GeHfMg2O6 (space group #146), +1.2% [0001] uniaxial strain by r2SCAN → volume 11 Å³/atom
S8Sb3V (space group #166) by r²SCAN+rVV10 → magnetic moment 0.2 μB/atom
Cu2GeSe3 (space group #8) by MACE-MPA-0 (machine-learned potential) → lowest optical phonon at the zone centre (negative if imaginary) 43.18 cm⁻¹
OZn (space group #156), +2.4% (0001) biaxial strain by r²SCAN+D3(BJ) → electron effective mass 0.18 m_e [lab value: unstrained OZn (hexagonal, P63mc): electron mass 0.27 m_e (300 K)]
Cl4F2SnTl2 (space group #12) by rev-vdW-DF2 → formation energy -1.5 eV/atom
Li2I3BrF2 (space group I4mm) by r2SCAN → volume 28 Å³/atom
Ge2Rh2U (space group #139) by r2SCAN → volume 18 Å³/atom
PdPt3Ta6V6 (space group #146) by r2SCAN → density 13.90 g/cm³, mean distance to the nearest neighbour 2.561 Å, lattice constant a 7.039 Å, lattice constant c 17.41 Å, mean distance from the V site to its 14 nearest neighbours 2.895 Å
C11b AlCr2, at p = 2 GPa by optB88-vdW → volume 12 Å³/atom
LuRhIn5 (space group P4/mmm), on the lattice of ScRhIn5 by r2SCAN → calculated band gap 0.0 eV
In4Ga2AlAs7 (space group C2), +1.6% biaxial strain in the (001) plane, other dimensions held by HSE06 → mean distance to the nearest neighbour 2.541 Å, shortest distance from In to its first shell of neighbours 2.650 Å, longest distance from In to its first shell of neighbours 2.669 Å
CdMgSe2 (space group #123) by HSE06 → calculated smallest direct gap 1.449 eV
AlCu2Ga4InLa2 (space group #25), in the unit cell of La2Au2AlInGa4 by MACE-MPA-0 (machine-learned potential) → bulk modulus 51 GPa
C4HfSi3 (space group #38), ordered, space group Pm by r2SCAN → onset of strong absorption (10 per μm) 2.995 eV, reflectance at 589 nm 28.66 %, refractive index at 589 nm 3.304, extinction coefficient at 589 nm 0.026, refractive index at 193 nm 2.774, extinction coefficient at 193 nm 2.020
AuScTe2 (space group #166) by HSE06 → volume 26 Å³/atom
GePdPtSi (space group #99) by LDA (remark: without LO-TO splitting) → highest zone-center phonon 339 cm-1
C12H8AgN5O3 (space group C2) by PBEsol+D3(BJ) → calculated band gap 1.5 eV
OSiY (space group #166) by PBEsol → bulk modulus 114 GPa
TiSe5 (space group Cmcm) by rev-vdW-DF2 → formation energy -0.6 eV/atom
MnCr2Co3 (space group C2/m) by r2SCAN → density of states within about 0.2 eV of the Fermi level 0.901 states/eV per atom
HoIn2O4Cl (space group P4/mmm) by HSE06 → magnetic moment 0.5 μB/atom
Cs2CuF4 (space group I4/mmm) by vdW-DF → density of states within about 0.2 eV of the Fermi level 0.174 states/eV per atom, spin polarisation near the Fermi level -98.86 %, largest spin moment on one atom 0.675 μB
alpha-O (space group #12) by LDA (remark: doubtful) → hole mass (harmonic mean over directions) 4.620 m_e
F2O6PtTe2 (space group #147) by rev-vdW-DF2 → formation energy -1.0 eV/atom
Cr2TaMoC4 (space group Pmm2), Pmm2 order with 22% unlike pairs by r2SCAN → density of states within about 0.4 eV of the Fermi level 0.493 states/eV per atom, energy relative to the Pmm2 order with 44% unlike pairs -12.99 meV/atom
ilmenite-type NiO3Ti, at p = 4 GPa by HSE06 → magnetic moment 0.4 μB/atom [lab value: NiO3Ti (R-3) at ambient pressure: saturation moment per atom 0.446 μB (in a saturating field, 1.5 K, pulsed-field magnetisation)]
NbNi5 (space group #12) by PBEsol → density of states within about 0.2 eV of the Fermi level 0.812 states/eV per atom
In2Si (space group #225) by vdW-DF-cx → lowest optical phonon at the zone centre (negative if imaginary) 105.4 cm⁻¹
CrPt5 (space group P4/mmm), +0.5% biaxial strain in the (001) plane by PBEsol+SOC (remark: doubtful: the run may have ended in a false, metastable or unconverged electronic or spin state) → largest spin moment on one atom 0.200 μB, largest orbital moment on one atom, in size 0.005 μB
BaBiY (space group #139) by r2SCAN → volume 38 Å³/atom
Co2Cu3Pt2 (space group #12) by optPBE-vdW → density of states within about 0.2 eV of the Fermi level 1.064 states/eV per atom, spin polarisation near the Fermi level -64.58 %, largest spin moment on one atom 1.669 μB
Ba2OSc2Sn2 (space group #139) by PBEsol (remark: without LO-TO splitting) → highest zone-center phonon 315 cm-1